DFT results

Within PET-OMat-S (machine-learned potential), Hg2ZnTe3 (space group #5) (-1% (100) biaxial strain) (remark: without LO-TO splitting) is found to have a highest zone-center phonon frequency of 185 cm⁻¹.
LaZn2 (space group P6/mmm) (at 4 GPa) was studied in PBEsol, where its change in volume equals -6.053 %.
CsCu2Br3 (space group #63) was studied in PET-OMat-S (machine-learned potential), where its volume equals 30.7 Å³ per atom. Experiment gives it a volume of 29.52 Å³/atom (diffraction).
Sn2Ge5C (space group #160) was studied in r²SCAN+rVV10 (remark: doubtful: it includes the strain energy of another functional's geometry), where its formation energy equals 0.31 eV per atom.
Within PBEsol, Cs2RuCl6 (space group #225) is found to have a volume of 28.6 Å³ per atom.
AlB7N8 (space group #8) (at 2 GPa) was studied in PBE+D3(BJ), where its volume equals 9.1 Å³ per atom.
Within PBE, ordered Ge1.5Si1.5C (space group #160) is found to have a volume of 16.3 Å³ per atom.
PbZrO3 (space group #99) (at the lattice parameters of PbTiO3) was studied in PBEsol, where its static dielectric constant equals 105.7. As measured, unstrained PbZrO3 (Pbam) has a static permittivity of 110.
Within MACE-MPA-0 (machine-learned potential), LaPt4In (space group #216) (-0.5% (001) biaxial strain) is found to have an energy relative to the unstrained cell of 0.505 meV/atom and a mean in-plane stress, positive in tension of -0.843 GPa.
C15 NaAu2 (at 2.5 GPa) was studied in MACE-MPA-0 (machine-learned potential), where its shear modulus (Hill average) equals 26.23 GPa, its Young's modulus (Hill average) equals 70.10 GPa, its elastic constant C11 equals 95.21 GPa, its elastic constant C12 equals 59.50 GPa, its elastic constant C44 equals 33.94 GPa and its Poisson's ratio (Hill average) equals 0.336.
Within MS2, TiO2 (space group #92) (at 4.5 GPa) is found to have a theoretical band gap of 3.94 eV. As measured, TiO2 (phase not stated) at ambient pressure has a band gap of 3.0 eV (298 K).
Mg3CuO4 (space group C2/m) was studied in PBE+D3(BJ), where its largest spin moment on one atom equals 0.722 μB.
Within PBE, a 2D sheet of ZrS2 (at the lattice parameters of SnS2) is found to have a theoretical band gap of 1.22 eV.
Within SevenNet-l3i5 (machine-learned potential), TaSbO5 (space group Amm2) is found to have a shear modulus (Hill average) of 65.03 GPa, a Young's modulus (Hill average) of 173.9 GPa, a Poisson's ratio (Hill average) of 0.337, a longitudinal speed of sound in a polycrystal of 6.415 km/s, a transverse speed of sound in a polycrystal of 3.183 km/s and an elastic Debye temperature of 439.8 K.
A 2D sheet of W2MoS3Se3 (uniaxial strain of +3.6% in the sheet plane, transverse to the shortest primitive vector) was studied in Stillinger-Weber (force field), where its energy relative to the unstrained cell equals 13.29 meV/atom and its uniaxial stress, positive in tension equals 3.872 N/m.
HfZr2Ni3Al3 (space group #38) was studied in PBEsol, where its volume equals 15.5 Å³ per atom.
A 2D sheet of CdSiSeTe2 (uniaxial strain of +1% in the sheet plane, transverse to the shortest primitive vector, no Poisson relaxation) was studied in PBE (remark: doubtful), where its density of states within about 0.2 eV of the Fermi level equals 0.376 states/eV per atom.
Within PET-OMat-S (machine-learned potential), ordered AlP0.375As0.625 (space group #6) is found to have a volume of 22.5 Å³ per atom.
Within PBEsol, In4GaAs2Sb3 (space group Cm) (+1.5% biaxial strain in the (100) plane) is found to have an energy relative to the unstrained cell of 3.765 meV/atom and a mean in-plane stress, positive in tension of 1.291 GPa.
Within PBE, ordered CuCl0.5Br0.5 (space group #156) (biaxially strained by +1.6% in the (0001) plane, cell otherwise fixed) is found to have a theoretical band gap of 0.40 eV.
Within PBE, SrMg2Sb2 (space group #164) is found to have a static dielectric constant of 16.4.
Within LDA (VWN), CoPt2NiAl4 (space group #38) (+4.5% (001) biaxial strain) is found to have a density of states within about 0.2 eV of the Fermi level of 0.574 states/eV per atom.
CuSb2GaTe5 (space group #156) was studied in PBE+D3(BJ), where its volume equals 26.9 Å³ per atom.
ScBN2 (space group #8) (+2.4% (100) biaxial strain) was studied in PBEsol, where its longest distance from N to its first shell of neighbours equals 2.371 Å and its strain normal to the (100) plane equals -1.391 %.
CuAl5S8 (space group F-43m) was studied in AM05, where its formation energy equals -0.98 eV per atom.
Within LDA, Na3Bi2 (space group #15) (uniaxial [100] strain of -2.4%) is found to have a volume of 28.1 Å³ per atom.
AuVO2 (space group #166) was studied in PET-OMAD-S (machine-learned potential), where its shear modulus (Hill average) equals 24.55 GPa, its Young's modulus (Hill average) equals 64.74 GPa, its elastic constant C11 equals 270.9 GPa, its elastic constant C12 equals 98.28 GPa, its elastic constant C13 equals 13.09 GPa and its elastic constant C33 equals 29.26 GPa.
Within PBEsol, Hf2NbVN4 (space group C2/m) (-0.8% uniaxial strain along [010]) is found to have a longest distance from N to its first shell of neighbours of 2.246 Å and a mean transverse strain of 0.230 %.
Sr2InTaO6 (space group #123) was studied in r²SCAN, where its volume equals 13.8 Å³ per atom. As measured, Sr2InTaO6 (C2/m) has a volume of 13.61 Å³/atom (diffraction).
Fe3PdB2 (space group #42) was studied in PBE (remark: doubtful: it includes the strain energy of another functional's geometry), where its formation energy equals -0.11 eV per atom.
Ag5Cu2Al5 (space group #156) was studied in optB88-vdW (remark: doubtful), where its density of states within about 0.4 eV of the Fermi level equals 0.349 states/eV per atom.
Within GFN1-xTB (tight binding), Ga3P2As (space group #156) is found to have a volume of 23.0 Å³ per atom.